calcium metatantalate (CaTa₂O₆) [P4₂/mnm] by DFT-PBE => volume 13 Å^3/atom; vs measured: CaTa2O6 (Pnma): volume = 12.41 Å³/atom (diffraction)
Ta₄SiB [P4/mcc] by DFT-r2SCAN => volume 15 Å^3/atom
LaCuSe2 [P21/c] by r2SCAN+D4 => volume 23 Å^3/atom; vs measured: volume = 23.06 Å³/atom (diffraction)
HgLiNa₂ [F-43m] by DFT-r2SCAN => volume 24 Å^3/atom
MgLiPS₄ [I-4] by DFT-PBE => volume 23 Å^3/atom
alpha-boron oxide [P3₁21], nonmagnetic calculation by DFT-r2SCAN => volume 9 Å^3/atom; vs measured: B2O3 (P3121): volume = 9.05 Å³/atom (diffraction)
NaBi3O4Cl2 [Amm2] by DFT-r2SCAN => volume 19 Å^3/atom
NiCoSi [P-62m] by DFT-PBE => volume 11 Å^3/atom
Os₂NdSi₂ [I4/mmm] by DFT-r2SCAN => volume 17 Å^3/atom
PtMo [Pmma] by r2SCAN+D4 => volume 15 Å^3/atom
ZrTeS [P3m1] by r2SCAN+D4 => volume 27 Å^3/atom
AgCa2LaSe4 [I4/mmm] by DFT-r2SCAN => volume 27 Å^3/atom
Al₄Au₃U [P4/mmm] by DFT-r2SCAN => volume 19 Å^3/atom
Hf4CuZn2 [Cmmm] by DFT-r2SCAN => volume 18 Å^3/atom
PuNaF₄ [P-6] by DFT-r2SCAN => volume 13 Å^3/atom
MnCoCuO₄ [Imma] by r2SCAN+U => volume 10 Å^3/atom
Al₂NiYb [Cmcm] by DFT-r2SCAN => volume 18 Å^3/atom; vs measured: volume = 17.04 Å³/atom (293 K, diffraction)
MoTaSe [P4/nmm] by rev-vdW-DF2 => volume 18 Å^3/atom
MgLi₄S₃ [P-43m] by r2SCAN+rVV10 => volume 19 Å^3/atom
Li3Co2H9 [P-3m1] by DFT-r2SCAN => volume 7 Å^3/atom
LuW2B4 [Immm] by DFT-r2SCAN => volume 10 Å^3/atom
TcMn₂O₄ [Imm2] by r2SCAN+U => volume 12 Å^3/atom
TaBi₂O₄F₃ [Cm] by r2SCAN+D4 => volume 13 Å^3/atom
Bi₂O₂IBr [P4/nmm] by HSE06+D3 => volume 22 Å^3/atom
Ta12Mo2Ni5 [F222] by DFT-r2SCAN => volume 16 Å^3/atom
vanadium monoxide (VO) [R3m] by r2SCAN+U => volume 10 Å^3/atom; vs measured: VO (Fm-3m): volume = 8.74 Å³/atom (diffraction)
YBS₃ [P2₁] by r2SCANh => volume 19 Å^3/atom
NbSnSe₂ [P-6m2] by DFT-r2SCAN => volume 24 Å^3/atom
Li3Sc2As3 [R-3m] by DFT-r2SCAN => volume 17 Å^3/atom
Bi₃Y₅Br₆ [P31m] by DFT-PBE => volume 37 Å^3/atom
Cu₂SrTe₂ [P-3m1] by DFT-r2SCAN => volume 25 Å^3/atom
FeV3O8 [Cm] by r2SCAN+U => volume 11 Å^3/atom